Computed values

According to GGA-PBEsol, orthorhombic SnCu3O4 [Pmm2, #25] has a density of states within about 0.4 eV of the Fermi level of 0.690 states/eV per atom, a spin polarisation near the Fermi level of -7.33 %, a largest spin moment on one atom of 0.125 μB and an energy relative to the I-42m order of 6.960 meV/atom. At the PBEsol+SOC level, monoclinic Sb2AsTe [P2/m, #10] (P2/m order with 67% unlike pairs) shows a density of states within about 0.4 eV of the Fermi level of 0.553 states/eV per atom. At the rSCAN level, orthorhombic Te3MoO12 [Pmmm, #47] (on the lattice of W3MoO12) shows a density of states within about 0.4 eV of the Fermi level of 0.272 states/eV per atom. According to GAM, trigonal Ga4N2PAs [P3m1, #156] (P3m1 order with 10% unlike pairs) has a density of states within about 0.4 eV of the Fermi level of 0.062 states/eV per atom. At the GGA-PBEsol level, tetragonal LaAg2AlPb [P4/mmm, #123] shows a density of states within about 0.4 eV of the Fermi level of 0.462 states/eV per atom. According to LDA, cubic TiGa12 [Im-3, #204] has a density of states within about 0.4 eV of the Fermi level of 0.478 states/eV per atom. According to SCAN+rVV10, Ag5Al4 [P63/mcm] has a density of states within about 0.4 eV of the Fermi level of 0.289 states/eV per atom. According to GGA-PBEsol, Sc4ZrO [C2/c] (+1.5% uniaxial strain along [100]) has a density of states within about 0.4 eV of the Fermi level of 1.148 states/eV per atom, an energy relative to the unstrained cell of 1.599 meV/atom and a uniaxial stress, positive in tension of 1.815 GPa. At the LAK level, cubic CTe2 [Pa-3, #205] shows a density of states within about 0.4 eV of the Fermi level of 0.465 states/eV per atom. At the HSE level, orthorhombic Fe2Pd3 [Cmcm, #63] (spins parallel) shows a density of states within about 0.4 eV of the Fermi level of 0.411 states/eV per atom, a spin polarisation near the Fermi level of -43.75 % and a largest spin moment on one atom of 3.486 μB. According to GGA-PBEsol, monoclinic Mg2Ta3O8 [C2/m, #12] (remark: doubtful: the cell isn't fully relaxed) has a density of states within about 0.4 eV of the Fermi level of 0.261 states/eV per atom. According to HSEsol, NiAs-type IrSn [P6_3/mmc, #194] has a density of states within about 0.4 eV of the Fermi level of 0.306 states/eV per atom. At the GFN1-xTB (tight binding) level, trigonal TaW3SSe7 [P3m1, #156] shows a density of states within about 0.4 eV of the Fermi level of 0.332 states/eV per atom. At the SG4 level, monoclinic Ti6In6P2N [C2/m, #12] shows a density of states within about 0.4 eV of the Fermi level of 0.605 states/eV per atom. At the TM level, monoclinic NbMo3SSe7 [Pm, #6] shows a density of states within about 0.4 eV of the Fermi level of 0.314 states/eV per atom. At the HSE level, W2MoSiC4 [P3m1] (P3m1 order with 10% unlike pairs) shows a density of states within about 0.4 eV of the Fermi level of 0.390 states/eV per atom. At the r²SCAN level, Si5Ge6C [Pm] (at 6 GPa) shows a density of states within about 0.4 eV of the Fermi level of 0.053 states/eV per atom. According to GGA-PBEsol, Co2B [Fddd] (spins alternating (100) planes) has a density of states within about 0.4 eV of the Fermi level of 1.228 states/eV per atom, a largest spin moment on one atom of 0.950 μB and an energy relative to the ferromagnetic start of 34.08 meV per Co atom. When Co2B (I4/mcm) is measured, the ordered moment is 0.81 μB (single crystal, for Co, magnetometry). According to r²SCAN, orthorhombic UWB4 [Cmmm, #65] (+2% biaxial strain in the (001) plane) has a density of states within about 0.4 eV of the Fermi level of 0.479 states/eV per atom and a spin polarisation near the Fermi level of 30.21 %. According to r2SCAN+SOC, monoclinic Sc6Zr3SO2 [C2/m, #12] (+6.75% shear strain between [001] and [010]) has a density of states within about 0.4 eV of the Fermi level of 0.858 states/eV per atom. At the r²SCAN level, MoCoPt2 [Pmm2] (spins parallel) shows a density of states within about 0.4 eV of the Fermi level of 0.622 states/eV per atom, a spin polarisation near the Fermi level of -1.57 % and a largest spin moment on one atom of 2.177 μB. At the HSE level, CsCl-type FeRh shows a density of states within about 0.4 eV of the Fermi level of 0.430 states/eV per atom, a spin polarisation near the Fermi level of -64.93 % and a largest spin moment on one atom of 3.647 μB. When FeRh (Pm-3m) is measured, the ordered moment is 3 μB (CsCl structure, for Fe, neutron scattering). At the GGA-PBEsol level, monoclinic Hf7Ga2O6 [C2/m, #12] shows a density of states within about 0.4 eV of the Fermi level of 0.289 states/eV per atom. According to MS1, Y6HgIn5 [Cmmm] has a density of states within about 0.4 eV of the Fermi level of 0.585 states/eV per atom.